DFT results

When 4H-SiC (P63mc) is calculated with LDA, the volume is 10.2 A^3/atom. Measurements on SiC (R3m) find a volume of 10.33 Å³/atom (diffraction).
When CaMgAgLa (Imm2, orthorhombic) is calculated with AM05, the volume is 27.0 A^3/atom.
We ran WC on Mg$_2$Mn$_2$Ti (I4/mmm, tetragonal) (remark: doubtful) and found that its volume is 15.8 A^3/atom.
When TiSi$_5$Mo$_2$Ru$_4$ (I4/mmm, tetragonal) is calculated with HISS, the volume is 12.8 A^3/atom.
We ran PET-OMAD-S (machine-learned potential) on SrCaPt3Zn (R3m) (at 20 GPa) and found that its volume is 16.4 A^3/atom.
We ran r²SCAN+rVV10 on PbSbTe3 (P21/m) and found that its volume is 32.9 A^3/atom.
We ran r2SCAN on Sc$_2$SiTe (R$\bar{3}$m, rhombohedral) and found that its volume is 23.2 A^3/atom.
When Mg$_4$Se$_7$O (R3, rhombohedral) is calculated with r2SCAN, the volume is 20.9 A^3/atom.
When YTeH (P6$_3$/mmc, hexagonal) is calculated with WC, the volume is 19.1 A^3/atom.
We ran HSE06 on GaB$_2$P$_3$ (P3m1, trigonal) and found that its volume is 14.3 A^3/atom.
When LuLiO$_2$ (P6$_3$/mmc, hexagonal) is calculated with SevenNet-l3i5 (machine-learned potential), the volume is 14.3 A^3/atom.
When Fe$_2$ZnGaAl$_2$ (Amm2, orthorhombic) is calculated with MACE-MPA-0 (machine-learned potential), the volume is 12.9 A^3/atom.
We ran PBEsol on Ti$_3$In (P4/mmm, tetragonal) and found that its volume is 17.6 A^3/atom.
We ran r2SCAN on Fr$_2$LaInI$_6$ (Fm$\bar{3}$m, cubic) and found that its volume is 54.2 A^3/atom.
When Ga$_6$AsP$_3$Sb$_2$ (P1, triclinic) is calculated with PBEsol, the volume is 23.0 A^3/atom.
We ran HSEsol on Ti$_2$AgPdGa$_2$ (P$\bar{6}$m2, hexagonal) (at 12 gigapascals) and found that its volume is 14.2 A^3/atom.
When Cu$_2$CoCrO$_4$ (C2/m, monoclinic) (under biaxial strain of +1.2% in the (001) plane) is calculated with PBEsol, the volume is 10.2 A^3/atom.
When AuNO$_2$F$_6$ (P2/m, monoclinic) (at 1.5 gigapascals) is calculated with HSE06+D3(BJ), the volume is 12.7 A^3/atom.
When Cr3N2 (R-3m) is calculated with LDA, the volume is 8.4 A^3/atom.
We ran LDA on In$_2$B$_5$N$_6$P (R3m, rhombohedral) and found that its volume is 9.0 A^3/atom.
When GaAlNP (Pmc2$_1$, orthorhombic) is calculated with PET-OMAD-S (machine-learned potential), the volume is 15.0 A^3/atom.
When ordered Ba$_2$Sb$_{0.5}$As$_{0.5}$ (P4/mmm, tetragonal) is calculated with r2SCAN, the volume is 43.3 A^3/atom.
We ran r2SCAN on Ba$_3$SiS$_5$ (I4/mcm, tetragonal) and found that its volume is 27.1 A^3/atom. Experiment gives Ba3SiS5 (Pnma) a volume of 27.44 Å³/atom (diffraction).
When PbGeO$_4$ (I$\bar{4}$m2, tetragonal) is calculated with PBEsol, the volume is 13.3 A^3/atom.
We ran HSE06 on PbSi$_4$O$_9$ (C2, monoclinic) and found that its volume is 11.1 A^3/atom.
We ran PBEsol on Cu$_2$Ag (Cmcm, orthorhombic) and found that its volume is 13.2 A^3/atom.
We ran r2SCAN on B19 MoIr (Pmma) and found that its volume is 14.7 A^3/atom. Experimentally, MoIr (Pmma) has a volume of 14.64 Å³/atom (diffraction).
We ran PBEsol on Pb3SO4I2 (Amm2) and found that its volume is 21.0 A^3/atom.
When ZrSn$_2$S$_6$ (R$\bar{3}$, rhombohedral) is calculated with LDA, the volume is 21.6 A^3/atom.
When SbPO$_4$ (Cmcm, orthorhombic) is calculated with PBEsol, the volume is 13.6 A^3/atom.
When CdAs$_2$ (I4$_1$22, tetragonal) ([001] axis strained uniaxially by -1.6%) is calculated with PET-OMAD-S (machine-learned potential), the volume is 24.7 A^3/atom.
We ran vdW-DF-cx on ZrNb (P4/nmm, tetragonal) and found that its volume is 19.9 A^3/atom.